Simulation summary

Compound & Space group & Functional & Remark & Result & lab value \\
\hline
monoclinic MnFeO₅As & C2/c & DFT-r2SCAN & - & largest atomic moment 4.05 μB; magnetisation 0.00 T; size of the spin polarisation at Fermi level 100 %; lead of parallel spins over the best other order -91 meV per magnetic atom & - \\
orthorhombic IrMnP & Pnma & DFT-r2SCAN & - & largest atomic moment 3.66 μB; magnetisation 1.01 T; size of the spin polarisation at Fermi level 2 % & - \\
orthorhombic VAl₂BeO₆ & Pna2₁ & r2SCAN+U & the magnetic order is undecided & largest atomic moment 0.77 μB; magnetisation 0.13 T; lead of parallel spins over the best other order 0.0 meV per magnetic atom & - \\
orthorhombic bismuth chromite & - & DFT-r2SCAN & - & largest atomic moment 2.38 μB; magnetisation 0.00 T; lead of parallel spins over the best other order -39 meV per magnetic atom & BiCrO3 (C2/c): saturation moment per atom 0.01 μB (in a saturating field, approximate weak net moment of antiferromagnet, below 120 K); BiCrO3 (C2/c): ordered moment 2.55 μB (for Cr, by neutron diffraction) \\
tetragonal MnCuK₂Cl₆ & P4/mnc & r2SCAN+U+rVV10 & - & largest atomic moment 4.33 μB; magnetisation 0.20 T; lead of parallel spins over the best other order 1 meV per magnetic atom & - \\
CeCu3Co4O12 & Im-3 & r2SCAN+U & - & largest atomic moment 0.31 μB; magnetisation 0.03 T; size of the spin polarisation at Fermi level 38 %; lead of parallel spins over the best other order 9 meV per magnetic atom & - \\
cubic GaMnNi₂ & Fm3̄m & DFT-r2SCAN & - & largest atomic moment 3.65 μB; magnetisation 1.15 T; size of the spin polarisation at Fermi level 57 %; lead of parallel spins over the best other order 40 meV per magnetic atom & ordered moment 2.74 μB (L2_1, for Mn, extrapolated to 0 K by fit, polarised neutron scattering), saturation magnetisation 0.603 T (Heusler, 290 K) \\
Mn5WO12 & Cmmm & DFT-r2SCAN & - & largest atomic moment 3.01 μB; magnetisation 0.00 T; size of the spin polarisation at Fermi level 0.0 %; lead of parallel spins over the best other order -19 meV per magnetic atom & - \\
monoclinic MoNaNF₃ & Cc & DFT-r2SCAN & - & largest atomic moment 0.41 μB; magnetisation 0.00 T; lead of parallel spins over the best other order -8 meV per magnetic atom & - \\
orthorhombic FeNiBr₂Cl₂ & Imma & r2SCAN+U & - & largest atomic moment 3.60 μB; magnetisation 0.00 T; lead of parallel spins over the best other order -1.5 meV per magnetic atom & - \\
HgMnTe & P4/nmm & DFT-r2SCAN & - & largest atomic moment 4.18 μB; magnetisation 0.00 T; size of the spin polarisation at Fermi level 0.0 %; lead of parallel spins over the best other order -315 meV per magnetic atom & - \\
trigonal In₅Ag₁₅Gd₄ & P3m1 & DFT-r2SCAN & the magnetic order is undecided & largest atomic moment 7.22 μB; magnetisation 0.00 T; size of the spin polarisation at Fermi level 0.0 %; lead of parallel spins over the best other order -1 meV per magnetic atom & - \\